First-principles data

formula, space group, system, functional, remark, result, measured
BiSb5Te9, Cm, -, r2SCAN+D3(BJ), -, mean interlayer spacing ⟨d⟩ 10.34 angstrom, -
In2Ga3P5, Cm, "As substituting for P (next to 4 Ga), 1 in 15", HSE06@PBE, -, calculated largest gap near EF 1.597 eV; calculated electronic gap between occupied and empty levels 1.597 eV, "Ga0.6In0.4P (alloy, F-43m): optical gap = 1.85 eV (continuous film 3-3.5 nm thick on GaP(111), made by In ion implantation and annealing, optical absorption edge extrapolation)"
Al3Ga2InN6, P31m, -, r²SCAN, -, ρ 5.039 g cm⁻³; mean nearest-neighbor separation 1.921 angstrom; lattice parameter along the a axis 5.545 angstrom; unit-cell edge length c 5.188 angstrom; average distance d_avg from Ga to the 4 nearest atoms 1.930 angstrom; average distance d_avg from In to the 4 nearest atoms 2.131 angstrom, -
Ge2NiTi, Pmn21, -, GGA-PBE, -, volume per atom 15.0 Å^3/atom, -
NiAuSn2, P-3m1, "(11-20) surface, 8.4 Å film", GGA-PBE, -, density of states N(E) averaged over approximately EF ± 0.2 eV 0.725 states/eV per atom, -
Ga3Al4As7, Cm, "Sn substituting for Ga (site 2 of 3), 1 in 9", GGA-PBE, -, lattice parameter along the a axis 7.095 angstrom; b-axis lattice constant 4.102 angstrom; unit-cell edge length c 23.39 angstrom; average of the 4 shortest interatomic distances from the doping site 2.670 angstrom; relative variation of the volume per atom 1.924 %, -
ordered Ta3Sn0.5Ge0.5, Pm-3, "As-on-Ge substitution, 1 of 4 replaced", PET-OMAD-S (machine-learned potential), -, substitution energy 0.03 eV, -
Cs2I6Sn double perovskite, -, "(111) slab, 6.7 Å thick film", GGA-PBE, -, ionization potential (IP) 5.45 eV, "Cs2I6Sn (Fm-3m): ionisation energy = 5.92 eV (approximate value, X-ray photoelectron spectroscopy)"
ordered In0.2Al0.8P0.6As0.4, R3m, -, PBE+D3(BJ), -, directional harmonic mean hole mass ⟨1/mh*⟩⁻¹ 0.307 m₀, -
Ga6AsSb5, Cm, "Si substituting for Ga (site 6 of 6), 1 in 18", PET-OMat-S (machine-learned potential), -, substitution energy 0.99 eV, -
As2Te3, C2/m, -, HSE06@PBE, -, calculated minimum direct energy gap 0.803 eV, "band gap = 1.0 eV (monoclinic, 0 K)"
As2Ga2InP, P3m1, "Mg-on-Ga substitution (next to 1 As and 3 P), 1 of 8 replaced", r²SCAN, -, substitution energy 0.02 eV, -
6H-SZn, -, "neutral Zn-site vacancy (site 3 of 3), supercell size: 36 atoms", optB88-vdW, -, calculated largest gap near EF 1.977 eV; calculated electronic gap between occupied and empty levels 0.000 eV, "undoped SZn (6H, P63mc): band gap = 3.84 eV"
In4GaSb5, R3m, "(11-20) surface, 6.8 Å film", GGA-PBEsol, -, surface energy per unit area 0.47 J m-2, -
CuPt-ordered InGaSb2, R3m, "(11-20) surface, 4.5 Å film", PET-OMat-S+D3(BJ) (machine-learned potential), -, surface energy per unit area 0.50 J m-2, -
HfTi2, -, "(100) film, about 7 Å thick ({111} on the underlying cubic axes)", GGA-PBEsol, -, lattice parameter along the a axis 5.089 angstrom; b-axis lattice constant 8.938 angstrom; mean nearest-neighbor separation 2.782 angstrom; distance between the outermost atomic planes 4.881 angstrom, -
AsGa6P5, P3m1, "neutral O in an interstitial position, 36-atom supercell, elemental reference states", MACE-MPA-0 (machine-learned potential), -, formation enthalpy -1.37 eV, -
CuO4Se, Cmcm, -, SevenNet-0 (machine-learned potential), -, formation enthalpy -0.57 eV/atom, CuO4Se (phase not stated): formation enthalpy = -114.36 kcal/mol (298 K)
BrMoTe4, P-1, -, LDA, doubtful, directional harmonic mean hole mass ⟨1/mh*⟩⁻¹ 0.526 m₀, -
rutile MoO2, P42/mnm, "(100) surface, 7.0 Å film", LDA, doubtful, WF 4.84 eV, MoO2 (P21/c): work function = 5.9 eV (photoemission spectroscopy)
PtSeTe, P3m1, "sheet, 1 layer", optB88-vdW, doubtful, ionization potential (IP) 5.78 eV, -
Al2B3N5, Cm, -, HSEsol, -, calculated largest gap near EF 4.201 eV; calculated electronic gap between occupied and empty levels 4.201 eV, -
beta-Ga2O3, -, "(100) slab, 18.2 Å thick film", RPBE, -, electron affinity χ 4.77 eV, "electron affinity = 4 eV (single crystal, (100) face, photoemission spectroscopy)"
IrMn3, P63/mmc, "(10-10) slab, 13.4 Å thick film", GGA-PBEsol, doubtful, density of states N(E) averaged over approximately EF ± 0.2 eV 1.031 states/eV per atom, -